ZnRhMg (Pm) | AM05 | density of states within about 0.2 eV of the Fermi level: 0.330 states/eV per atom
PdFr2H6 (Fm-3m), at 4 GPa | hybrid DFT (HSE06) | calculated band gap: 4.12 eV
GaIn2Na3O6 (P-31m), under uniaxial strain of +1% in the [0001] direction | GW (G0W0@r²SCAN) | calculated band gap: 4.04 eV
velikite (SnHgCu2S4), (001) in-plane biaxial strain of -1.5% | r²SCAN+SOC | volume: 21.0 Å³ per atom
Al5InAs3P3 (P3m1), (0001) in-plane biaxial strain of -2% | hybrid DFT (HSE06) | strain normal to the (0001) plane: 1.062 %
KCs2F3 (I4/mmm) | hybrid DFT (HSE06) | calculated band gap: 4.52 eV
rhombohedral perovskite potassium niobate, under uniaxial strain of +0.5% in the [1-100] direction | DFT (r2SCAN) | density: 4.592 g/cm³ | mean distance to the nearest neighbour: 2.064 Å [observed: unstrained KNbO3 (orthorhombic, Amm2): density 4.617 g/cm³]
Lu4Ti2MgZnN2 (I4/mmm) | DFT (PBEsol) | density of states within about 0.2 eV of the Fermi level: 0.847 states/eV per atom | shear modulus (Hill average): 72.74 GPa | Young's modulus (Hill average): 178.4 GPa | elastic constant C11: 178.6 GPa | elastic constant C12: 56.01 GPa | elastic constant C13: 75.92 GPa
LiAuSrSi2 (I-4m2) | WC | density of states within about 0.2 eV of the Fermi level: 0.334 states/eV per atom
CdNbPd2 (P4/mmm) | r²SCAN+rVV10 | volume: 16.3 Å³ per atom
Ge3Si (Pmma), biaxially strained by +3% in the (010) plane, cell otherwise fixed | GFN1-xTB (tight binding) | energy relative to the unstrained cell: 20.03 meV/atom | mean in-plane stress, positive in tension: 4.039 GPa
Ti6O (P-31m), under uniaxial strain of +2% in the [11-20] direction | mBEEF | volume: 15.3 Å³ per atom [observed: unstrained Ti6O (P-31m): volume 15.43 Å³/atom (diffraction)]
Zn2Cd6SSe7 (P3m1), (0001) in-plane biaxial strain of +1.5% | Stillinger-Weber (force field) | volume: 26.5 Å³ per atom
Y5Si (C2/m) | DFT (r2SCAN) | lowest optical phonon at the zone centre (negative if imaginary): 30.34 cm⁻¹
In2AgPS2 (I-4m2) | DFT (PBEsol) (remark: without LO-TO splitting) | highest zone-center phonon frequency: 323 cm⁻¹
Mn2PrSiGe (Cmcm) | DFT (PBEsol) | formation energy: -0.52 eV per atom
NbSn2Te2 (I4/mmm) | rVV10 | density of states within about 0.2 eV of the Fermi level: 0.640 states/eV per atom | shear modulus (Hill average): 22.12 GPa | Young's modulus (Hill average): 56.41 GPa | elastic constant C11: 97.03 GPa | elastic constant C12: 33.32 GPa | elastic constant C13: 19.48 GPa
CaMnS2O8 (C2/m) | MACE-MPA-0 (machine-learned potential) | lowest optical phonon at the zone centre (negative if imaginary): 54.83 cm⁻¹
double perovskite ScBa2SbO6 | DFT (LDA) | volume: 13.3 Å³ per atom
silver aluminate (P63/mmc), (0001) in-plane biaxial strain of -1% | PET-OMAD-S (machine-learned potential) | energy relative to the unstrained cell: 2.525 meV/atom | mean in-plane stress, positive in tension: -3.769 GPa
strontium metaniobate (Pbam) | DFT (r2SCAN) | formation energy: -3.11 eV per atom
Al2RhTi (P-6m2) | DFT (PBEsol) | volume: 15.0 Å³ per atom
Zn2HgCdS4 (Cm), under uniaxial strain of +1.5% in the [010] direction | DFT (r2SCAN) | static dielectric constant: 11.3
Al3Pd2La (P6/mmm) | PET-OMAD-S (machine-learned potential) (remark: without LO-TO splitting) | highest zone-center phonon frequency: 388 cm⁻¹
Pb2Hf (P21/m) | PET-OMAD-S (machine-learned potential) | highest zone-centre vibration of the computed cell: 131.0 cm⁻¹
ZnCdSe2 (R3m) | DFT (r2SCAN) | calculated band gap: 1.19 eV [observed: ZnCdSe2 (alloy, F-43m): band gap 2.1 eV (experimental value quoted from Adachi's 2009 compilation)]
InTaHf2C (P4/mmm) | PET-OMat-S (machine-learned potential) | formation energy: -0.37 eV per atom
Mg4Mn4Sn3Ge (I4mm) | DFT (r2SCAN) | formation energy: -0.17 eV per atom
Ni3Zr8Ge (P422) | r²SCAN+rVV10 | density of states within about 0.4 eV of the Fermi level: 1.146 states/eV per atom
Al3CuMg3Ge2 (P-62m) | hybrid DFT (HSE06) | calculated band gap: 0.00 eV
TaRbOIBr3 (P1) | rVV10 | volume: 29.9 Å³ per atom
Si3GeSn2 (P3m1), -2.25% biaxial strain in the (0001) plane, other dimensions held | MACE-MPA-0 (machine-learned potential) | energy relative to the unstrained cell: 13.27 meV/atom | mean in-plane stress, positive in tension: -3.891 GPa